ReMo₄ [#12], ε_biax = +1% in the (001) plane / DFT (PBEsol) / volume: 15.3 Å³ per atom
InSe [#194] / PBEsol+D3(BJ) (remark: doubtful: it includes the strain energy of another functional's geometry) / structural energy difference relative to the R3m form: 11.19 meV per atom
TaNb5N6 [P-6m2], -1.2% biaxial strain in the (0001) plane / MACE-MPA-0 (machine-learned potential) / strain energy: 6.072 meV per atom / direction-averaged in-plane stress σip (positive for tension): -7.592 GPa
cubic perovskite NbSrO₃ / DFT (PBEsol) (remark: doubtful) / mass density: 5.848 g/cm³
NiAs-type ZrTe / DFT (PBEsol) / volume: 23.0 Å³ per atom [expt.: volume 22.49 Å³/atom (diffraction)]
RbAlF4 [Pmmn] / DFT (PBE) / ΔHf: -3.33 eV per atom
Sb₃Ga₃P₂As₄ [#8] / PET-OMat-S (machine-learned potential) (remark: without LO-TO splitting) / maximum zone-center phonon frequency (no LO-TO splitting): 325 cm-1
Mo₂SSe₃, two-dimensional crystal, uniaxial strain of +3.2% parallel to the shortest primitive vector / HSE06@PBE (remark: doubtful) / CBM depth below vacuum: 3.43 eV
Zr₃HfO₈ [#71] / DFT (PBE) / lowest ω_opt(Γ) (< 0 if imaginary): 72.68 cm-1
ReMoS₆ [#83], under an applied pressure of 2 GPa / DFT (PBEsol) / volume: 19.9 Å³ per atom
wurtzite GaN [P63mc], +2% uniaxial strain along [1-100] / Stillinger-Weber (force field) / volume: 11.6 Å³ per atom [expt.: unstrained GaN (P63mc): volume 11.52 Å³/atom (diffraction)]
AgNaO [#111] / DFT (PBE) / mass density: 4.132 g/cm³ / average nearest-neighbour interatomic distance: 2.108 Å / lattice parameter a: 4.955 Å / c-axis length: 9.616 Å / Na-site bond length averaged over the 2 nearest neighbours: 2.181 Å
rock-salt ZrC / PW91 (remark: without LO-TO splitting) / maximum zone-center phonon frequency (no LO-TO splitting): 414 cm-1 [expt.: zone-centre TO phonon 13 THz (zone-centre optical mode, TO and LO not distinguished)]
Ni2Ag2CdGe [P-6m2] / PET-OMat-S (machine-learned potential) / ΔHf: 0.06 eV per atom
Ni [#225] / r2SCAN meta-GGA / density of states at the Fermi level: 1.248 states/eV per atom / Fermi-surface average of vF: 3.586 10⁵ m/s / degree of spin polarisation around EF: -76.94 % / largest on-site spin moment: 0.721 μ_B [expt.: ordered moment 0.6 μB (for Ni, reduced to saturation at 0 K)]
SrFe2PbO6 [P4/mmm] / MACE-MPA-0 (machine-learned potential) / lowest ω_opt(Γ) (< 0 if imaginary): -66.42 cm-1
ZnMg₂O₃ [#164], uniaxially strained by +1.6% along [0001] / GW (G0W0@PBE) / calculated energy gap: 5.07 eV
Ni₄CaB [#191] / DFT (PBE) / volume: 12.5 Å³ per atom [expt.: volume 12.68 Å³/atom (diffraction)]
ferroelectric orthorhombic HfO₂, +2% strain along [100], no Poisson relaxation / DFT (PBE) / effective mass of electrons: 1.70 m₀
Cu₅Ta [#167] / MACE-MPA-0 (machine-learned potential) / bulk modulus K: 156 GPa
thortveitite-type Y₂Si₂O₇, uniaxially strained by +1.6% along [001] / DFT (PBEsol) / calculated energy gap: 4.79 eV
SiGe [R-3m], +0.5% uniaxial strain along [0001] / Tersoff (force field) / volume: 21.3 Å³ per atom
Ta [#229], under an applied pressure of 4 GPa / SevenNet-0 (machine-learned potential) / volume: 18.0 Å³ per atom [expt.: Ta (Im-3m) at ambient pressure: volume 18.06 Å³/atom (diffraction)]
AlInGa₆N₈ [#111], ε_biax = +0.5% in the (001) plane / DFT (PBEsol) / strain energy: 0.386 meV per atom / direction-averaged in-plane stress σip (positive for tension): 1.164 GPa
tetragonal ZrO₂, +2% (001) biaxial strain, out-of-plane dimension fixed / DFT (PBE) / lowest ω_opt(Γ) (< 0 if imaginary): -29.35 cm-1 / average high-frequency dielectric constant: 5.514 / directionally averaged long-wavelength refractive index: 2.348 / double refraction (ne − no): -0.210 [expt.: ZrO2 (tetragonal, P42/nmc): refractive index 2.05 (film, visible region, approximate); unstrained ZrO2 (baddeleyite, P21/c): size of the birefringence 0.07 (greatest minus least index); unstrained ZrO2 (tetragonal, P42/nmc): electronic permittivity 4.9 (orientation average)]
Pt₂Se₃Te [#156], ε_biax = -0.8% in the (0001) plane / DFT-LDA / D(E) averaged from about 0.2 eV below to about 0.2 eV above EF: 0.551 states/eV per atom
ZnCdS₂ [#156] / HSEsol / calculated direct gap Eg,dir: 2.204 eV
Sc₂GeSiO₇ [#8], under an applied pressure of 8 GPa / rigid-ion Morse (force field) / volume: 11.6 Å³ per atom
zinc-blende HfC / r2SCAN meta-GGA / calculated energy gap: 0.53 eV
Bi₂LaO₄Cl [#123], +0.75% [110]/[001] shear strain / PBE0@PBE / calculated direct gap Eg,dir: 3.418 eV [expt.: unstrained Bi2LaO4Cl (P21/c): band gap 2.79 eV (powder, optical absorption edge)]
cubic KBH4 [F-43m], -2% uniaxial strain along [110] / DFT (PBE) / lowest ω_opt(Γ) (< 0 if imaginary): 159.7 cm-1 / average high-frequency dielectric constant: 2.308 / directionally averaged long-wavelength refractive index: 1.519 [expt.: unstrained KBH4 (cubic, F-43m): refractive index 1.494 (at 589 nm)]
ReWS₂Se₂ [#156] / PBE+D3(BJ) / volume: 18.3 Å³ per atom